## YLuO₃ (R-3c, No. 167)
PBE results
density: 7.483 g cm⁻³
mean nearest-neighbour distance: 2.169 angstrom
lattice constant a: 5.804 angstrom
c lattice constant: 14.24 angstrom
average nearest-neighbor distance at the 6-coordinate Lu site: 2.181 angstrom

## cubic cadmium(II) telluride, under biaxial strain of -2% in the (001) plane
r2SCAN results
cell volume per atom: 34.5 A^3/atom
experiment: unstrained CdTe (F-43m): volume = 34.01 Å³/atom (diffraction)

## AlB₂N₂P (Cm, No. 8)
PW91 results
remark: doubtful: it includes the strain energy of another functional's geometry
E_f: -0.69 eV atom⁻¹

## HfZrSn₂S₈ (Pm, No. 6), +2% biaxial strain in (001), no Poisson relaxation
r2SCAN+D3(BJ) results
hole effective mass (harmonic mean over directions): 0.680 m_e

## CuZnW₂O₈ (P2, No. 3)
PBE results
cell volume per atom: 11.4 A^3/atom

## CdMgSTe (P3m1, No. 156)
PBE results
calculated electronic band gap: 0.69 eV

## GeBi₂Sb₂Se₇ (P3m1, No. 156)
rVV10 results
remark: doubtful: the gap is so narrow that the bands may be crossed or inverted
calculated E_g^dir: 0.096 eV

## LaRu₃Si₂ (P6/mmm, No. 191)
LDA results
electronic density of states near the Fermi level (within about 0.2 eV): 0.912 states/eV per atom

## H₂CdGeO₄ (Pm, No. 6), under biaxial strain of -3% in the (001) plane
r2SCAN results
hole effective mass (harmonic mean over directions): 1.528 m_e

## scandium orthotantalate (ScTaO₄) (Cmmm, No. 65)
r2SCAN results
calculated electronic band gap: 2.76 eV

## Ti₂Si₃C₃Sn₂ (R3m, No. 160)
rev-vdW-DF2 results
net spin moment: 0.06 μB/atom

## BAl3N4 (Pmm2)
PET-MAD-S 1.6 (machine-learned potential) results
cell volume per atom: 9.2 A^3/atom